- Rb2MnF4 (space group I4/mmm): HSE06 (remark: not the ground state) calculated bandgap energy 4.0 eV
- Cu5Ga (space group Cmmm): vdW-DF2 V/N 14 Å³ per atom
- ordered Cs0.5Na0.5Li2As0.5P0.5 (space group Pmm2): PBEsol V/N 23 Å³ per atom
- Pb2SnSSe2 (space group Imm2): r2SCAN a 4.277 Å, unit-cell parameter b 6.059 Å, c lattice constant 12.96 Å, mass per unit volume 7.148 g cm⁻³, average nearest-neighbor distance 2.928 Å, average distance between Se and its 6 nearest neighbours 3.062 Å
- Sb3S2 (space group R-3m): MGGAC density of electronic states g(E) within roughly 0.2 eV on either side of the Fermi level 0.501 states/eV per atom
- ScHfN (space group P3m1): PBEsol bulk modulus K 133 GPa
- Na2HfWO6 (space group R-3): HSE06 calculated smallest valence-to-conduction band gap at the same k-point 3.915 eV
- CaYCd2 (space group Fm-3m): LDA V/N 25 Å³ per atom
- Nb2Cr3Mo (space group R-3m), under biaxial strain of +0.5% in the (0001) plane: r2SCAN a 4.985 Å, c lattice constant 12.28 Å, mass per unit volume 8.251 g cm⁻³, average nearest-neighbor distance 2.635 Å, distance from niobium to the closest atom in its first coordination shell 2.914 Å, first-shell Nb bond distance (max.) 3.072 Å
- TiCo2Pt (space group P4/mmm), under biaxial strain of -0.75% in the (001) plane: r2SCAN (remark: doubtful) net magnetization 0.5 μB per atom
- BaAlGaSn2 (space group I-4m2), on the lattice of BaMgGaSn2: LDA density of electronic states g(E) within roughly 0.2 eV on either side of the Fermi level 0.384 states/eV per atom
- Pd7In (space group I4/mmm), under uniaxial strain of +3% in the [100] direction: HSE06 (remark: without LO-TO splitting) highest Γ-point phonon frequency 211 1/cm
- Mg6PdIn2 (space group P-62m): vdW-DF-cx density of electronic states g(E) within roughly 0.2 eV on either side of the Fermi level 0.345 states/eV per atom
- YCuSnS3 (space group P21/m): SevenNet-l3i5 (machine-learned potential) Voigt–Reuss–Hill shear modulus 17.84 GPa, Hill-averaged Young's modulus 46.43 GPa, νH 0.302, speed of sound (longitudinal, polycrystalline) 3.689 km/s, transverse sound velocity vt of the polycrystalline aggregate 1.966 km/s, θD from elastic constants 233.2 K
- MgNbNi2 (space group P4/mmm): PBEsol (remark: without LO-TO splitting) highest Γ-point phonon frequency 288 1/cm
- SrLa2S2F4 (space group I4/mmm), under biaxial strain of +0.5% in the (001) plane: r2SCAN+rVV10 V/N 18 Å³ per atom
- MgZr2O5 (space group Cmcm): r2SCAN lowest optical phonon frequency at Γ (imaginary shown as negative) 83.06 1/cm, average κL at 300 K 9.454 W/(m·K), directionally averaged lattice thermal conductivity at 300 K without isotope scattering 9.520 W/(m·K)
- YZnNiSn2 (space group I-4m2), lattice fixed to that of YZnNiGe2: LDA density of electronic states g(E) within roughly 0.2 eV on either side of the Fermi level 0.210 states/eV per atom
- chromium diarsenide (space group Pnnm): r2SCAN (remark: not the ground state; doubtful: it relaxed to a cell whose proportions differ from the given one's by over 8%) lowest optical phonon frequency at Γ (imaginary shown as negative) 93.00 1/cm
- magnesium metasilicate post-perovskite: MACE-MPA-0 (machine-learned potential) formation enthalpy -2.7 eV atom⁻¹ [experiment: MgSiO3 (enstatite (orthorhombic), Pbca): formation enthalpy -1545.6 kJ/mol (298.15 K)]
- Mg5InAl (space group P4/mmm): r2SCAN V/N 23 Å³ per atom
- ordered InAs0.25P0.25Sb0.5 (space group I-4), under uniaxial strain of +1% in the [001] direction: Hartree-Fock V/N 32 Å³ per atom
- K2CaMgF6 (space group Fm-3m): PET-MAD-S 1.6 (machine-learned potential) formation enthalpy -3.7 eV atom⁻¹
- ordered Hf0.5Zr0.5TaSi (space group I4mm): SCAN density of electronic states g(E) within roughly 0.2 eV on either side of the Fermi level 0.479 states/eV per atom
- delta-GaSe (space group P63mc), -1% uniaxial strain along [11-20]: TASK calculated bandgap energy 2.2 eV [experiment: GaSe (P63mc): band gap 3.5 eV (film, 1 layer, 77 K, scanning tunnelling spectroscopy)]
- ordered CsK0.5Rb0.5Se (space group P-4m2): r2SCAN formation enthalpy -1.3 eV atom⁻¹
- ZnLaSn (space group I4/mmm): HSE06 (remark: doubtful: it includes the strain energy of another functional's geometry) formation enthalpy -0.6 eV atom⁻¹
- Sc2O2Se (space group P-3m1): AM05 (remark: without LO-TO splitting) highest Γ-point phonon frequency 492 1/cm
- Ta2Mo4CrWN4 (space group I4mm): PBEsol+DMFT max. long-lived d moment (PM state) 2.544 μB, max. instantaneous d moment 3.026 μB
- PbZn2HgS4 (space group I-42m): PBEsol static relative permittivity 13
- AgAl2O3Br (space group Cm), lattice fixed to that of AgAl2O3I: r2SCAN+D3(BJ) calculated bandgap energy 1.5 eV
- ordered Li0.5Rb0.5NaS (space group P4mm): PBEsol formation enthalpy -1.0 eV atom⁻¹